DFT results

With MACE-MPA-0 (machine-learned potential), we obtain for rhombohedral La₂InFeO₆ (R3̄, rhombohedral) (remark: without LO-TO splitting) a highest optical phonon frequency at Γ of 549 1/cm. Calculations on tetragonal CdSnO₂ (P4mm, tetragonal) (under 3 GPa) with CHGNet 0.3.0+D3(BJ) (machine-learned potential) (remark: doubtful: it relaxed to a cell whose proportions differ from the given one's by over 8%; without LO-TO splitting) yield a highest optical phonon frequency at Γ of 384 1/cm. Calculations on monoclinic caustic soda (under biaxial strain of +0.75% in the (010) plane) with PBEsol (remark: without LO-TO splitting) yield a highest optical phonon frequency at Γ of 3663 1/cm. Calculations on cubic Si₅C₃ (P4̄3m, cubic) with BLYP (remark: without LO-TO splitting) yield a highest optical phonon frequency at Γ of 660 1/cm. With SevenNet-0 (machine-learned potential), we obtain for Cu2NF (P-4m2) (remark: without LO-TO splitting) a highest optical phonon frequency at Γ of 559 1/cm. With PET-OMat-S (machine-learned potential), we obtain for tetragonal Co₂AgPd₂Si₅ (P4mm, tetragonal) (remark: without LO-TO splitting) a highest optical phonon frequency at Γ of 346 1/cm. With SevenNet-0 (machine-learned potential), we obtain for cubic NaSrLaTeO₆ (F4̄3m, cubic) (remark: without LO-TO splitting) a highest optical phonon frequency at Γ of 776 1/cm. With PBE+D3(BJ), we obtain for rhombohedral magnesium diiodide (MgI₂) (R3̄m, rhombohedral) (under biaxial strain of -1.6% in the (0001) plane) (remark: without LO-TO splitting) a highest optical phonon frequency at Γ of 277 1/cm. With PBEsol, we obtain for trigonal ordered LiCl₀.₅Br₀.₅ (P3m1, trigonal) (under biaxial strain of +2% in the (0001) plane) (remark: without LO-TO splitting) a highest optical phonon frequency at Γ of 351 1/cm. Calculations on RuCoPtIr (P4mm) with SevenNet-0 (machine-learned potential) (remark: without LO-TO splitting) yield a highest optical phonon frequency at Γ of 294 1/cm. With PET-OMat-S (machine-learned potential), we obtain for La2CrAlO6 (R-3) (remark: without LO-TO splitting) a highest optical phonon frequency at Γ of 711 1/cm. With PBE, we obtain for WMo (Cmmm) (remark: without LO-TO splitting) a highest optical phonon frequency at Γ of 243 1/cm. Calculations on rhombohedral ordered Sn₀.₅Ge₀.₅S (R3m, rhombohedral) with PET-OMAD-S (machine-learned potential) (remark: without LO-TO splitting) yield a highest optical phonon frequency at Γ of 278 1/cm. Calculations on rhombohedral ordered Mg₀.₅Hg₀.₅S (R3m, rhombohedral) (at the lattice parameters of MgCdS₂) with PBE (remark: without LO-TO splitting) yield a highest optical phonon frequency at Γ of 328 1/cm. Calculations on a free-standing 2D crystal of BiSbS₃ with PET-OMat-S (machine-learned potential) (remark: without LO-TO splitting) yield a highest optical phonon frequency at Γ of 266 1/cm. With GFN1-xTB (tight binding), we obtain for trigonal ordered Sn₀.₅Ge₂.₅C (P3m1, trigonal) (remark: without LO-TO splitting) a highest optical phonon frequency at Γ of 706 1/cm. With PBE+D3(BJ), we obtain for monoclinic ZrSnS₄ (P2/m, monoclinic) (ε_[001] = -2%, uniaxial) (remark: without LO-TO splitting) a highest optical phonon frequency at Γ of 335 1/cm. With PET-OMat-S (machine-learned potential), we obtain for trigonal ordered Cs₀.₅K₀.₅Br (P3̄m1, trigonal) (remark: without LO-TO splitting) a highest optical phonon frequency at Γ of 116 1/cm. Calculations on CuPt-ordered InGaAs2 (R3m) (-1% biaxial strain in the (0001) plane) with MACE-MPA-0 (machine-learned potential) (remark: without LO-TO splitting) yield a highest optical phonon frequency at Γ of 241 1/cm. In the lab, CuGaS2 (chalcopyrite, I-42d) shows a highest zone-centre phonon of 372 cm⁻¹ (Raman spectroscopy). Calculations on hexagonal copper thiogallate (CuGaS₂) (P6₃/mmc, hexagonal) with LDA (remark: without LO-TO splitting) yield a highest optical phonon frequency at Γ of 476 1/cm. Calculations on rhombohedral ordered NaTa₀.₅Nb₀.₅O₃ (R3, rhombohedral) (+1.5% equibiaxial strain in (0001), other strain components zero) with PBE (remark: without LO-TO splitting) yield a highest optical phonon frequency at Γ of 752 1/cm. Calculations on trigonal Hg₃Zn₃S₅Se (P3m1, trigonal) with Stillinger-Weber (force field) (remark: without LO-TO splitting) yield a highest optical phonon frequency at Γ of 448 1/cm. As measured, CrN (Fm-3m) has a highest zone-centre phonon of 403 cm⁻¹ (film, 300 K, far-infrared ellipsometry). Calculations on rock-salt CrN (Fm-3m) with MACE-MPA-0 (machine-learned potential) (remark: not the ground state; without LO-TO splitting) yield a highest optical phonon frequency at Γ of 223 1/cm. Calculations on orthorhombic SrPbAsBr (Pmm2, orthorhombic) with PET-OMat-S+D3(BJ) (machine-learned potential) (remark: without LO-TO splitting) yield a highest optical phonon frequency at Γ of 177 1/cm.